Relaxed structures from a DFT study of Ta on Sc's site in Sc2O3 (Ia-3)

They can include metastable forms and reference structures, such as a clean host or a free molecule. Learned potentials proposed many of the starting structures, and made any amorphous part.

A periodic cell (O96Sc63Ta, charge -2, atomic moments summing to 1.5 μB), relaxed in r2SCAN:
160
Lattice="-9.8336 -9.8336 0 -9.8336 0 -9.8336 0 -9.8336 -9.8336" pbc="T T T"
O -11.194 -11.106 -18.73
O -13.81 -13.357 -18.376
O -16.042 -15.677 -18.271
Sc -12.632 -14.756 -17.219
Sc -11.943 -9.824 -17.21
Sc -14.741 -12.295 -16.855
Sc -9.871 -7.329 -16.895
O -8.563 -8.739 -16.318
O -15.71 -18.374 -16.067
O -16.038 -13.804 -16.146
O -10.843 -11.244 -16.053
O -13.479 -10.767 -16.149
O -13.84 -16.171 -16.037
O -18.27 -15.997 -15.692
O -13.357 -13.471 -15.69
O -11.219 -8.543 -15.724
Sc -9.658 -9.94 -14.9
Sc -12.298 -16.86 -14.758
Sc -14.752 -14.758 -14.761
Sc -19.657 -14.749 -14.752
Sc -17.201 -12.644 -14.751
Sc -7.371 -7.745 -14.786
Sc -12.279 -11.94 -14.747
Sc -14.74 -9.836 -14.749
O -13.313 -18.366 -13.779
O -16.146 -16.039 -13.816
O -11.24 -13.481 -13.803
O -13.349 -8.552 -13.815
O -8.417 -11.162 -13.698
O -10.799 -16.169 -13.453
O -15.683 -13.354 -13.461
O -13.815 -11.227 -13.459
O -8.867 -8.459 -13.503
O -10.761 -6.312 -13.469
O -13.466 -15.679 -13.364
O -18.37 -13.808 -13.355
O -8.561 -13.827 -13.379
O -11.104 -10.791 -13.376
O -6.162 -8.885 -13.341
Sc -14.75 -17.204 -12.643
Sc -9.832 -12.289 -12.637
Sc -16.852 -14.752 -12.297
Sc -11.949 -14.748 -12.294
Sc -12.614 -9.846 -12.307
Sc -7.705 -9.836 -12.31
Sc -2.799 -9.841 -12.277
Sc -11.935 -4.921 -12.289
Sc -4.912 -12.303 -11.954
Sc -9.815 -7.391 -11.973
Sc -9.827 -17.194 -11.946
Sc -14.744 -12.283 -11.934
O -11.13 -18.699 -11.252
O -8.549 -15.67 -11.243
O -13.466 -13.815 -11.224
O -16.031 -10.769 -11.21
O -6.193 -10.774 -11.222
O -11.106 -8.897 -11.234
O -8.54 -5.856 -11.233
O -10.784 -13.35 -11.117
O -18.722 -11.223 -11.139
O -8.896 -11.232 -11.09
O -13.794 -8.442 -11.125
O -3.988 -8.442 -11.117
O -5.848 -6.304 -11.122
O -10.762 -3.52 -11.122
O -11.23 -16.025 -10.77
O -16.14 -13.451 -10.773
O -6.307 -13.458 -10.767
O -13.351 -11.123 -10.772
O -3.51 -11.12 -10.751
O -8.43 -8.543 -10.784
O -11.217 -6.209 -10.779
Sc -9.854 -19.644 -9.865
Sc -7.366 -16.86 -9.836
Sc -9.826 -14.739 -9.847
Sc -12.293 -12.639 -9.834
Sc -17.198 -11.919 -9.82
Sc -7.367 -11.937 -9.837
Sc -14.772 -9.81 -9.796
Sc -9.82 -9.831 -9.842
Sc -4.912 -9.84 -9.835
Sc -12.287 -7.726 -9.84
Sc -2.47 -7.712 -9.844
Sc -7.379 -7.02 -9.843
Sc -14.746 -4.92 -9.835
Sc -9.841 -4.894 -9.813
Sc -4.925 -4.907 -9.828
Sc -12.257 -2.805 -9.8
O -16.118 -8.508 -8.965
O -8.441 -13.449 -8.899
O -11.217 -11.122 -8.898
O -6.318 -8.546 -8.897
O -13.361 -6.216 -8.899
O -3.53 -6.198 -8.899
O -8.424 -3.606 -8.903
O -8.902 -16.116 -8.566
O -10.76 -8.439 -8.55
O -0.971 -8.408 -8.582
O -8.896 -6.313 -8.55
O -8.514 -0.795 -8.552
O -13.811 -13.354 -8.546
O -15.703 -11.208 -8.472
O -5.851 -11.228 -8.539
O -6.209 -5.861 -8.45
O -11.123 -13.809 -8.437
O -8.537 -10.765 -8.435
O -13.446 -8.902 -8.437
O -3.64 -8.888 -8.44
O -11.119 -3.987 -8.435
Sc -9.825 -12.29 -7.732
Sc -14.79 -7.424 -7.741
Sc -4.919 -7.372 -7.726
Sc -9.677 -2.344 -7.642
Sc -7.727 -14.746 -7.38
Sc -11.921 -9.835 -7.379
Sc -7.015 -9.838 -7.375
Sc -7.743 -4.926 -7.376
Sc -2.819 -4.913 -7.369
Ta -7.213 -0.3 -7.078
Sc -9.83 -7.384 -7.022
Sc -4.897 -2.463 -6.998
O -13.403 -10.772 -6.31
O -8.538 -8.913 -6.312
O -11.136 -5.891 -6.314
O -1.306 -5.816 -6.294
O -6.216 -4.003 -6.328
O -8.892 -13.34 -6.205
O -10.745 -11.229 -6.203
O -5.85 -8.444 -6.205
O -3.977 -6.316 -6.209
O -9.003 -3.674 -6.228
O -6.309 -11.122 -5.85
O -11.218 -8.555 -5.853
O -8.438 -6.249 -5.854
O -3.515 -3.632 -5.848
O -6.1 -1.369 -5.658
Sc -7.492 -2.74 -5.07
Sc -12.272 -11.941 -4.912
Sc -14.685 -9.809 -4.904
Sc -9.823 -9.835 -4.913
Sc -7.367 -7.737 -4.916
Sc -2.442 -7.042 -4.928
Sc -9.839 -4.952 -4.898
Sc -4.939 -4.901 -4.905
O -8.425 -11.12 -3.978
O -6.308 -6.216 -3.983
O -1.384 -3.627 -3.972
O -8.89 -8.438 -3.636
O -5.828 -3.541 -3.617
O -3.926 -1.396 -3.609
O -11.099 -10.77 -3.516
O -6.196 -8.902 -3.518
O -3.619 -5.864 -3.523
Sc -9.821 -12.293 -2.806
Sc -4.905 -7.374 -2.805
Sc -7.72 -9.828 -2.451
Sc -7.022 -4.889 -2.49
O -3.614 -3.979 -1.385
O -5.848 -6.297 -1.3
O -8.446 -8.526 -0.971

A periodic cell (O96Sc63Ta, charge -4), relaxed in r2SCAN:
160
Lattice="-9.8336 -9.8336 0 -9.8336 0 -9.8336 0 -9.8336 -9.8336" pbc="T T T"
O -11.191 -11.118 -18.732
O -13.826 -13.353 -18.37
O -16.048 -15.664 -18.261
Sc -12.648 -14.762 -17.219
Sc -11.94 -9.827 -17.209
Sc -9.867 -7.344 -16.885
Sc -14.748 -12.297 -16.844
O -8.555 -8.761 -16.356
O -13.486 -10.768 -16.15
O -15.711 -18.417 -16.097
O -16.044 -13.802 -16.142
O -10.848 -11.243 -16.053
O -13.86 -16.177 -16.028
O -18.268 -15.993 -15.688
O -13.365 -13.476 -15.686
O -11.235 -8.546 -15.731
Sc -9.616 -9.952 -14.911
Sc -12.313 -16.865 -14.753
Sc -14.764 -14.76 -14.753
Sc -7.375 -7.768 -14.796
Sc -19.66 -14.751 -14.746
Sc -17.211 -12.648 -14.744
Sc -12.277 -11.94 -14.748
Sc -14.745 -9.836 -14.745
O -13.311 -18.371 -13.767
O -16.161 -16.032 -13.809
O -11.253 -13.493 -13.8
O -13.351 -8.561 -13.825
O -8.429 -11.202 -13.674
O -15.692 -13.349 -13.456
O -13.828 -11.229 -13.464
O -8.874 -8.456 -13.504
O -10.753 -6.314 -13.471
O -10.813 -16.183 -13.448
O -13.475 -15.677 -13.363
O -8.57 -13.853 -13.384
O -11.115 -10.811 -13.365
O -18.377 -13.806 -13.342
O -6.157 -8.892 -13.326
Sc -14.767 -17.205 -12.645
Sc -9.842 -12.298 -12.633
Sc -11.957 -14.753 -12.29
Sc -16.853 -14.748 -12.28
Sc -12.608 -9.853 -12.315
Sc -7.712 -9.844 -12.326
Sc -2.808 -9.843 -12.267
Sc -11.936 -4.927 -12.29
Sc -9.813 -7.405 -11.973
Sc -9.836 -17.197 -11.94
Sc -14.758 -12.278 -11.926
Sc -4.918 -12.306 -11.943
O -11.135 -18.696 -11.257
O -8.563 -15.663 -11.24
O -13.475 -13.816 -11.225
O -16.032 -10.766 -11.207
O -6.2 -10.78 -11.214
O -11.098 -8.913 -11.233
O -8.544 -5.87 -11.245
O -10.797 -13.355 -11.104
O -18.722 -11.223 -11.127
O -8.908 -11.243 -11.075
O -13.764 -8.419 -11.142
O -4.001 -8.445 -11.11
O -5.858 -6.313 -11.116
O -10.777 -3.52 -11.125
O -11.24 -16.026 -10.764
O -6.321 -13.458 -10.754
O -13.337 -11.127 -10.785
O -8.425 -8.557 -10.775
O -11.234 -6.217 -10.794
O -16.134 -13.447 -10.744
O -3.518 -11.116 -10.737
Sc -9.86 -19.653 -9.864
Sc -7.369 -16.845 -9.837
Sc -4.919 -14.751 -9.831
Sc -9.84 -14.743 -9.837
Sc -12.313 -12.648 -9.82
Sc -7.376 -11.935 -9.829
Sc -14.756 -9.793 -9.823
Sc -9.824 -9.837 -9.838
Sc -4.923 -9.839 -9.829
Sc -12.278 -7.726 -9.842
Sc -2.481 -7.718 -9.838
Sc -7.395 -7.02 -9.838
Sc -9.86 -4.904 -9.815
Sc -4.927 -4.915 -9.828
Sc -12.259 -2.813 -9.794
Sc -17.167 -11.906 -9.722
O -16.082 -8.464 -9.02
O -8.483 -3.625 -8.969
O -8.454 -13.448 -8.894
O -11.227 -11.129 -8.893
O -6.332 -8.549 -8.885
O -13.366 -6.213 -8.903
O -3.531 -6.2 -8.887
O -8.91 -16.117 -8.565
O -0.986 -8.4 -8.587
O -13.841 -13.368 -8.54
O -5.859 -11.227 -8.53
O -15.593 -11.095 -8.473
O -10.753 -8.444 -8.546
O -8.906 -6.318 -8.545
O -6.218 -5.854 -8.457
O -11.158 -4.029 -8.454
O -8.524 -0.74 -8.531
O -11.136 -13.809 -8.424
O -8.544 -10.768 -8.421
O -13.428 -8.886 -8.442
O -3.655 -8.891 -8.432
Sc -14.793 -7.434 -7.754
Sc -9.835 -12.292 -7.727
Sc -4.93 -7.366 -7.724
Sc -9.63 -2.328 -7.624
Sc -7.74 -14.75 -7.372
Sc -11.934 -9.842 -7.373
Sc -7.019 -9.839 -7.365
Sc -7.748 -4.884 -7.392
Sc -2.833 -4.91 -7.351
Ta -7.218 -0.359 -7.061
Sc -9.831 -7.386 -7.016
Sc -4.986 -2.468 -6.998
O -13.411 -10.775 -6.304
O -8.545 -8.919 -6.305
O -11.153 -5.907 -6.313
O -1.308 -5.808 -6.287
O -6.216 -4.101 -6.268
O -8.901 -13.337 -6.198
O -10.749 -11.233 -6.196
O -5.857 -8.441 -6.2
O -3.975 -6.332 -6.203
O -9.049 -3.694 -6.23
O -8.443 -6.254 -5.855
O -6.317 -11.123 -5.842
O -11.229 -8.561 -5.848
O -3.523 -3.631 -5.841
O -6.097 -1.391 -5.586
Sc -7.513 -2.746 -5.105
Sc -12.288 -11.945 -4.915
Sc -14.692 -9.817 -4.901
Sc -9.832 -9.838 -4.905
Sc -7.373 -7.736 -4.909
Sc -2.434 -7.046 -4.928
Sc -9.844 -4.97 -4.892
Sc -4.931 -4.901 -4.888
O -8.426 -11.12 -3.974
O -6.313 -6.226 -3.97
O -1.389 -3.629 -3.97
O -8.897 -8.44 -3.632
O -5.822 -3.555 -3.59
O -3.921 -1.404 -3.594
O -11.104 -10.771 -3.51
O -6.198 -8.909 -3.512
O -3.612 -5.88 -3.504
Sc -9.821 -12.289 -2.792
Sc -4.903 -7.377 -2.807
Sc -7.027 -4.888 -2.493
Sc -7.724 -9.838 -2.435
O -3.622 -3.987 -1.382
O -5.848 -6.287 -1.304
O -8.45 -8.521 -0.972

A periodic cell (O96Sc63Ta, charge -3, atomic moments summing to 0.8 μB), relaxed in r2SCAN with forces of up to 0.14 eV/Å left:
160
Lattice="-9.8336 -9.8336 0 -9.8336 0 -9.8336 0 -9.8336 -9.8336" pbc="T T T"
O -11.19 -11.109 -18.733
O -13.822 -13.35 -18.368
O -16.043 -15.658 -18.265
Sc -12.64 -14.759 -17.219
Sc -11.94 -9.83 -17.211
Sc -9.861 -7.344 -16.888
Sc -14.746 -12.295 -16.846
O -8.547 -8.757 -16.318
O -15.713 -18.408 -16.09
O -16.043 -13.804 -16.136
O -10.855 -11.248 -16.053
O -13.483 -10.768 -16.15
O -13.854 -16.174 -16.026
O -18.268 -15.999 -15.688
O -13.364 -13.474 -15.688
O -11.221 -8.545 -15.73
Sc -9.644 -9.953 -14.905
Sc -12.303 -16.863 -14.755
Sc -14.756 -14.758 -14.752
Sc -7.366 -7.757 -14.792
Sc -19.659 -14.748 -14.748
Sc -17.206 -12.643 -14.744
Sc -12.278 -11.945 -14.746
Sc -14.743 -9.836 -14.746
O -13.31 -18.364 -13.767
O -16.152 -16.037 -13.812
O -11.244 -13.488 -13.8
O -13.349 -8.56 -13.826
O -8.424 -11.177 -13.679
O -15.688 -13.349 -13.453
O -13.822 -11.227 -13.463
O -8.858 -8.46 -13.502
O -10.752 -6.315 -13.474
O -10.809 -16.179 -13.447
O -13.472 -15.678 -13.358
O -8.565 -13.837 -13.385
O -11.108 -10.81 -13.368
O -18.369 -13.808 -13.349
O -6.161 -8.885 -13.343
Sc -14.756 -17.207 -12.64
Sc -9.832 -12.298 -12.632
Sc -16.85 -14.743 -12.282
Sc -11.95 -14.747 -12.291
Sc -12.603 -9.85 -12.316
Sc -7.704 -9.845 -12.313
Sc -2.8 -9.843 -12.272
Sc -11.935 -4.923 -12.289
Sc -9.81 -7.398 -11.977
Sc -9.827 -17.194 -11.941
Sc -14.749 -12.276 -11.927
Sc -4.91 -12.304 -11.949
O -11.134 -18.693 -11.252
O -8.557 -15.659 -11.241
O -13.466 -13.813 -11.223
O -16.026 -10.769 -11.209
O -6.194 -10.773 -11.215
O -11.093 -8.908 -11.235
O -8.537 -5.867 -11.242
O -10.789 -13.351 -11.105
O -18.717 -11.225 -11.128
O -8.898 -11.239 -11.078
O -13.759 -8.421 -11.143
O -3.994 -8.442 -11.11
O -5.854 -6.306 -11.121
O -10.774 -3.519 -11.125
O -11.234 -16.024 -10.764
O -6.312 -13.451 -10.755
O -16.128 -13.448 -10.751
O -13.334 -11.123 -10.785
O -8.427 -8.549 -10.78
O -11.224 -6.218 -10.796
O -3.512 -11.114 -10.74
Sc -7.362 -16.842 -9.842
Sc -9.834 -14.74 -9.839
Sc -12.305 -12.641 -9.822
Sc -7.37 -11.935 -9.829
Sc -14.755 -9.788 -9.822
Sc -9.819 -9.834 -9.837
Sc -4.916 -9.837 -9.829
Sc -12.275 -7.722 -9.841
Sc -2.472 -7.713 -9.837
Sc -7.387 -7.019 -9.836
Sc -9.853 -4.902 -9.816
Sc -4.92 -4.912 -9.83
Sc -12.257 -2.808 -9.793
Sc -17.165 -11.914 -9.729
O -16.072 -8.454 -9.024
O -8.475 -3.628 -8.972
O -8.448 -13.447 -8.893
O -11.219 -11.125 -8.895
O -6.324 -8.545 -8.889
O -13.361 -6.211 -8.903
O -3.53 -6.199 -8.891
O -8.904 -16.113 -8.562
O -0.975 -8.406 -8.58
O -13.832 -13.363 -8.543
O -5.854 -11.224 -8.531
O -15.598 -11.097 -8.479
O -10.75 -8.442 -8.548
O -8.898 -6.316 -8.546
O -6.211 -5.854 -8.458
O -8.516 -0.747 -8.544
O -11.131 -13.805 -8.427
O -8.538 -10.766 -8.424
O -13.426 -8.882 -8.44
O -3.646 -8.888 -8.434
O -11.149 -4.016 -8.45
Sc -9.83 -12.288 -7.727
Sc -14.79 -7.428 -7.748
Sc -4.924 -7.365 -7.722
Sc -9.638 -2.341 -7.63
Sc -7.732 -14.747 -7.375
Sc -11.93 -9.839 -7.375
Sc -7.017 -9.835 -7.366
Sc -7.739 -4.881 -7.391
Sc -2.826 -4.907 -7.354
Ta -7.22 -0.364 -7.068
Sc -9.825 -7.383 -7.018
Sc -4.98 -2.474 -7.005
O -13.405 -10.775 -6.308
O -8.54 -8.917 -6.306
O -11.147 -5.903 -6.313
O -1.3 -5.817 -6.293
O -6.211 -4.094 -6.269
O -8.894 -13.34 -6.201
O -10.743 -11.231 -6.198
O -5.852 -8.441 -6.203
O -3.967 -6.328 -6.205
O -9.043 -3.695 -6.232
O -8.44 -6.252 -5.856
O -6.315 -11.122 -5.845
O -11.222 -8.559 -5.848
O -3.518 -3.631 -5.844
O -6.095 -1.376 -5.602
Sc -7.513 -2.732 -5.116
Sc -12.282 -11.946 -4.919
Sc -14.674 -9.812 -4.912
Sc -9.825 -9.837 -4.906
Sc -7.368 -7.732 -4.911
Sc -2.436 -7.049 -4.93
Sc -9.837 -4.968 -4.892
Sc -4.928 -4.897 -4.889
O -8.424 -11.121 -3.975
O -6.308 -6.223 -3.97
O -1.384 -3.63 -3.972
O -8.891 -8.438 -3.631
O -5.814 -3.552 -3.591
O -3.917 -1.397 -3.601
O -11.098 -10.771 -3.509
O -6.195 -8.905 -3.513
O -3.605 -5.881 -3.51
Sc -9.817 -12.29 -2.794
Sc -4.9 -7.372 -2.805
Sc -7.022 -4.881 -2.495
Sc -7.718 -9.838 -2.437
O -3.615 -3.982 -1.383
O -5.843 -6.282 -1.305
O -8.445 -8.519 -0.972
Sc -9.853 -9.817 -0.037
Sc -4.912 -4.913 0

A periodic cell (O96Sc63Ta, charge +1, atomic moments summing to 0.8 μB), relaxed in r2SCAN:
160
Lattice="-9.8336 -9.8336 0 -9.8336 0 -9.8336 0 -9.8336 -9.8336" pbc="T T T"
O -11.198 -11.122 -18.729
O -13.811 -13.36 -18.38
O -16.038 -15.718 -18.274
Sc -12.643 -14.747 -17.206
Sc -11.929 -9.833 -17.208
Sc -14.75 -12.29 -16.86
Sc -9.837 -7.362 -16.863
O -8.49 -8.922 -16.178
O -16.039 -13.815 -16.147
O -13.453 -10.772 -16.146
O -15.71 -18.263 -16.04
O -13.818 -16.155 -16.04
O -10.762 -11.232 -16.036
O -18.275 -16.051 -15.69
O -13.358 -13.466 -15.686
O -11.196 -8.544 -15.687
Sc -12.287 -16.859 -14.752
Sc -17.21 -12.644 -14.751
Sc -12.292 -11.946 -14.752
Sc -14.748 -9.836 -14.753
Sc -14.724 -19.649 -14.737
Sc -14.754 -14.749 -14.749
Sc -9.841 -9.849 -14.74
Sc -7.381 -7.712 -14.723
O -13.362 -18.384 -13.82
O -16.149 -16.041 -13.808
O -11.227 -13.463 -13.81
O -8.433 -11.127 -13.819
O -13.351 -8.544 -13.813
O -10.773 -16.148 -13.462
O -15.689 -13.359 -13.461
O -13.806 -11.23 -13.46
O -8.897 -8.447 -13.473
O -10.77 -6.309 -13.463
O -13.462 -15.693 -13.358
O -18.382 -13.814 -13.357
O -8.543 -13.815 -13.358
O -11.116 -10.767 -13.361
O -6.201 -8.899 -13.364
Sc -14.749 -17.207 -12.638
Sc -9.834 -12.295 -12.641
Sc -16.864 -14.751 -12.292
Sc -11.942 -14.751 -12.292
Sc -12.642 -9.831 -12.297
Sc -7.724 -9.838 -12.288
Sc -2.808 -9.839 -12.287
Sc -11.942 -4.917 -12.291
Sc -9.833 -17.207 -11.943
Sc -14.749 -12.295 -11.945
Sc -4.918 -12.293 -11.936
Sc -9.835 -7.375 -11.943
O -11.115 -18.734 -11.223
O -8.542 -15.688 -11.225
O -13.462 -13.81 -11.226
O -16.034 -10.769 -11.219
O -6.203 -10.772 -11.225
O -11.127 -8.892 -11.23
O -8.547 -5.856 -11.226
O -10.774 -13.353 -11.121
O -18.73 -11.223 -11.111
O -8.895 -11.228 -11.124
O -13.826 -8.449 -11.116
O -3.971 -8.44 -11.125
O -5.854 -6.309 -11.122
O -10.77 -3.525 -11.12
O -11.226 -16.038 -10.774
O -16.149 -13.461 -10.775
O -6.306 -13.466 -10.77
O -13.361 -11.118 -10.765
O -3.517 -11.124 -10.772
O -8.44 -8.546 -10.777
O -11.228 -6.207 -10.771
Sc -17.214 -11.957 -9.86
Sc -9.841 -19.654 -9.842
Sc -7.399 -16.837 -9.846
Sc -9.839 -14.744 -9.834
Sc -12.288 -12.642 -9.832
Sc -7.375 -11.942 -9.831
Sc -14.723 -9.852 -9.848
Sc -9.835 -9.834 -9.835
Sc -4.914 -9.832 -9.831
Sc -12.291 -7.726 -9.837
Sc -2.458 -7.723 -9.833
Sc -7.375 -7.025 -9.834
Sc -14.748 -4.92 -9.832
Sc -9.835 -4.92 -9.833
Sc -4.92 -4.919 -9.835
Sc -12.288 -2.81 -9.833
O -8.439 -13.465 -8.893
O -11.232 -11.119 -8.893
O -6.308 -8.544 -8.895
O -13.356 -6.209 -8.889
O -3.524 -6.203 -8.899
O -8.443 -3.617 -8.894
O -16.242 -8.597 -8.823
O -8.9 -16.142 -8.548
O -13.82 -13.348 -8.544
O -15.709 -11.237 -8.545
O -5.855 -11.226 -8.545
O -10.781 -8.441 -8.545
O -0.929 -8.435 -8.547
O -8.894 -6.308 -8.544
O -11.126 -13.811 -8.444
O -8.548 -10.773 -8.441
O -13.484 -8.897 -8.445
O -3.62 -8.895 -8.438
O -6.204 -5.852 -8.436
O -11.12 -3.974 -8.432
O -8.49 -0.914 -8.406
Sc -9.835 -12.292 -7.725
Sc -14.729 -7.362 -7.718
Sc -4.915 -7.377 -7.724
Sc -9.838 -2.472 -7.721
Sc -7.724 -14.753 -7.374
Ta -16.824 -9.834 -7.376
Sc -11.946 -9.833 -7.375
Sc -7.025 -9.833 -7.374
Sc -7.724 -4.916 -7.377
Sc -2.809 -4.921 -7.379
Sc -9.834 -7.376 -7.025
Sc -4.896 -2.472 -7.034
O -13.484 -10.771 -6.306
O -8.548 -8.896 -6.309
O -11.125 -5.856 -6.308
O -1.286 -5.859 -6.319
O -6.205 -3.948 -6.311
O -8.895 -13.361 -6.208
O -10.782 -11.225 -6.206
O -5.853 -8.441 -6.204
O -3.975 -6.308 -6.205
O -8.901 -3.528 -6.203
O -6.308 -11.124 -5.854
O -11.232 -8.548 -5.857
O -8.438 -6.203 -5.857
O -3.522 -3.625 -5.864
O -6.41 -1.236 -5.93
Sc -12.291 -11.942 -4.915
Sc -9.835 -9.835 -4.916
Sc -7.375 -7.726 -4.918
Sc -2.454 -7.024 -4.916
Sc -9.839 -4.924 -4.916
Sc -4.914 -4.914 -4.918
Sc -0.001 -4.915 -4.917
Sc -7.401 -2.832 -4.906
O -8.442 -11.124 -3.973
O -6.306 -6.201 -3.979
O -1.395 -3.627 -3.98
O -8.895 -8.442 -3.626
O -5.861 -3.512 -3.634
O -3.994 -1.387 -3.635
O -11.127 -10.775 -3.521
O -6.204 -8.896 -3.525
O -3.628 -5.855 -3.526
Sc -9.836 -12.294 -2.808
Sc -4.918 -7.376 -2.814
Sc -7.724 -9.832 -2.463
Sc -7.016 -4.917 -2.458
O -3.629 -3.98 -1.391
O -5.859 -6.322 -1.282
O -8.431 -8.543 -0.932

A periodic cell (O96Sc63Ta, charge -1, atomic moments summing to 0.7 μB), relaxed in r2SCAN:
160
Lattice="-9.8336 -9.8336 0 -9.8336 0 -9.8336 0 -9.8336 -9.8336" pbc="T T T"
O -11.191 -11.111 -18.732
O -13.814 -13.361 -18.38
O -16.048 -15.682 -18.276
Sc -12.637 -14.76 -17.224
Sc -11.947 -9.836 -17.213
Sc -14.748 -12.299 -16.86
Sc -9.854 -7.354 -16.881
O -13.48 -10.774 -16.15
O -8.523 -8.807 -16.228
O -15.749 -18.408 -16.077
O -16.044 -13.811 -16.145
O -10.842 -11.252 -16.051
O -13.853 -16.181 -16.036
O -18.273 -16.022 -15.688
O -13.36 -13.476 -15.694
O -11.208 -8.552 -15.718
Sc -9.713 -9.939 -14.865
Sc -12.299 -16.859 -14.761
Sc -14.748 -14.751 -14.761
Sc -17.205 -12.645 -14.754
Sc -14.745 -9.839 -14.753
Sc -12.289 -11.95 -14.747
Sc -7.363 -7.705 -14.749
O -13.32 -18.364 -13.78
O -16.144 -16.034 -13.813
O -11.243 -13.48 -13.802
O -13.351 -8.553 -13.818
O -8.415 -11.135 -13.723
O -10.802 -16.169 -13.455
O -15.687 -13.355 -13.461
O -13.816 -11.228 -13.461
O -8.86 -8.445 -13.5
O -10.768 -6.316 -13.47
O -13.469 -15.68 -13.361
O -18.374 -13.815 -13.36
O -8.562 -13.812 -13.387
O -11.108 -10.789 -13.375
O -6.173 -8.874 -13.359
Sc -14.74 -17.2 -12.633
Sc -9.832 -12.29 -12.638
Sc -16.856 -14.747 -12.293
Sc -11.949 -14.749 -12.291
Sc -12.62 -9.844 -12.306
Sc -7.708 -9.83 -12.295
Sc -2.804 -9.845 -12.279
Sc -11.942 -4.923 -12.29
Sc -9.829 -17.193 -11.95
Sc -4.92 -12.303 -11.959
Sc -9.822 -7.385 -11.966
Sc -14.739 -12.285 -11.939
O -11.136 -18.702 -11.251
O -8.552 -15.669 -11.246
O -13.466 -13.816 -11.222
O -16.034 -10.775 -11.214
O -6.194 -10.767 -11.227
O -11.111 -8.896 -11.236
O -8.542 -5.854 -11.232
O -10.78 -13.35 -11.117
O -18.726 -11.23 -11.138
O -8.895 -11.228 -11.1
O -13.801 -8.443 -11.127
O -3.985 -8.44 -11.115
O -5.85 -6.301 -11.123
O -10.767 -3.522 -11.125
O -11.23 -16.03 -10.768
O -16.14 -13.454 -10.774
O -6.311 -13.457 -10.777
O -13.354 -11.123 -10.772
O -3.513 -11.122 -10.758
O -8.436 -8.54 -10.781
O -11.222 -6.208 -10.778
Sc -9.871 -19.644 -9.888
Sc -17.204 -11.938 -9.857
Sc -7.371 -16.86 -9.845
Sc -9.829 -14.744 -9.844
Sc -12.29 -12.637 -9.836
Sc -7.371 -11.939 -9.839
Sc -14.77 -9.803 -9.812
Sc -9.825 -9.832 -9.841
Sc -4.913 -9.841 -9.832
Sc -12.291 -7.726 -9.839
Sc -2.468 -7.713 -9.838
Sc -7.381 -7.02 -9.84
Sc -9.846 -4.896 -9.816
Sc -4.923 -4.912 -9.828
Sc -12.264 -2.809 -9.806
O -16.122 -8.512 -8.974
O -8.44 -13.455 -8.898
O -11.219 -11.123 -8.898
O -6.316 -8.546 -8.898
O -13.373 -6.222 -8.899
O -3.529 -6.197 -8.899
O -8.427 -3.602 -8.905
O -8.905 -16.129 -8.557
O -10.768 -8.441 -8.551
O -0.952 -8.426 -8.571
O -8.899 -6.312 -8.55
O -8.507 -0.784 -8.558
O -13.816 -13.348 -8.544
O -15.727 -11.205 -8.466
O -5.854 -11.23 -8.544
O -11.126 -13.81 -8.439
O -8.541 -10.769 -8.439
O -13.458 -8.905 -8.436
O -3.635 -8.888 -8.439
O -6.209 -5.86 -8.447
O -11.122 -3.986 -8.436
Sc -9.828 -12.291 -7.731
Sc -14.797 -7.421 -7.743
Sc -4.922 -7.374 -7.725
Sc -9.688 -2.363 -7.65
Sc -7.73 -14.749 -7.384
Sc -11.928 -9.838 -7.381
Sc -7.02 -9.839 -7.378
Sc -7.746 -4.93 -7.378
Sc -2.812 -4.921 -7.372
Ta -7.211 -0.324 -7.15
Sc -9.835 -7.386 -7.024
Sc -4.891 -2.488 -7.001
O -13.42 -10.78 -6.313
O -8.544 -8.913 -6.314
O -11.142 -5.89 -6.314
O -1.292 -5.842 -6.311
O -6.221 -3.983 -6.331
O -8.896 -13.353 -6.207
O -10.754 -11.232 -6.204
O -5.853 -8.445 -6.207
O -3.977 -6.314 -6.209
O -9.003 -3.671 -6.228
O -6.313 -11.126 -5.854
O -11.226 -8.557 -5.854
O -8.442 -6.246 -5.856
O -3.517 -3.636 -5.851
O -6.156 -1.304 -5.711
Sc -7.498 -2.743 -5.073
Sc -9.832 -14.752 -4.919
Sc -12.275 -11.943 -4.914
Sc -14.676 -9.8 -4.903
Sc -9.828 -9.836 -4.916
Sc -7.372 -7.737 -4.92
Sc -2.449 -7.045 -4.927
Sc -9.845 -4.953 -4.9
Sc -4.942 -4.904 -4.905
O -8.432 -11.124 -3.978
O -6.312 -6.212 -3.988
O -1.389 -3.633 -3.978
O -8.894 -8.441 -3.638
O -5.849 -3.521 -3.638
O -3.942 -1.391 -3.62
O -11.108 -10.775 -3.517
O -6.2 -8.902 -3.52
O -3.625 -5.862 -3.528
Sc -9.828 -12.299 -2.813
Sc -4.912 -7.372 -2.809
Sc -7.722 -9.827 -2.461
Sc -7.028 -4.886 -2.495
O -3.621 -3.98 -1.392
O -5.854 -6.296 -1.306
O -8.453 -8.53 -0.974
Sc -4.918 -4.92 -0.007
